At the rVV10 level, L12 Mn3Ir shows a lattice constant a of 3.699 Å. As measured, Mn3Ir (Pm-3m) has a = 3.77 Å.
At the rev-vdW-DF2 level, orthorhombic ZnSb [Pbca] shows a volume of 24.8 Å³ per atom. When it is measured, the volume is 24.41 Å³/atom (diffraction).
According to GGA-PBE, ReB4 (rhenium tetraboride) [P6_3/mmc, hexagonal] has a lattice constant a of 2.935 Å and a lattice constant c of 10.827 Å. When it is measured, a = 2.93, c = 10.815 Å (hexagonal, puckered boron layers linked by B2 dumbbells, 300 K, synchrotron powder XRD).
At the RPBE level, barium gadolinium niobate double perovskite [I4/m, tetragonal] shows a lattice constant a of 6.084 Å and a lattice constant c of 8.677 Å. In experiments on it, a = 5.999, c = 8.52 Å (diffraction).
According to optB88-vdW, CdI2-type cobaltous iodide has a spin moment of Co of 1.24 μB.
At the B3LYP level, europium iron garnet (EuIG) shows a lattice constant a of 12.593 Å. As measured, it has a = 12.498 Å (garnet).
According to MS2, cubic Laves phase yttrium dialuminide has an isotropic shear modulus of 65.4 GPa, an isotropic Young's modulus of 156 GPa, an isotropic Poisson's ratio of 0.194, an elastic constant C11 of 187 GPa, an elastic constant C12 of 34.2 GPa and an elastic constant C13 of 34.2 GPa. When YAl2 (Fd-3m) is measured, the C11 is 171 GPa.
At the B3LYP level, scandium orthoaluminate perovskite [Pnma, orthorhombic] shows an elastic constant C33 of 411 GPa, an elastic constant C44 of 118 GPa and an elastic constant C66 of 158 GPa.
At the HSE level, pyrite-type OsS2 [Pa-3] (on the r2SCAN structure) shows a calculated least direct gap of 1.15 eV.
At the r²SCAN level, SeO2 [P42/mbc] shows a calculated least direct gap of 4.37 eV.
At the vdW-DF2 level, CuAl2-type dimanganese boride shows a formation energy of -0.26 eV per atom. When it is measured, the formation enthalpy is -91.6 kJ/mol (tetragonal, 298 K).
According to BLYP, LiNiPO4 [Pnma] (remark: in its own antiferromagnetic order) has a net magnetic moment of 0.00 μB per atom.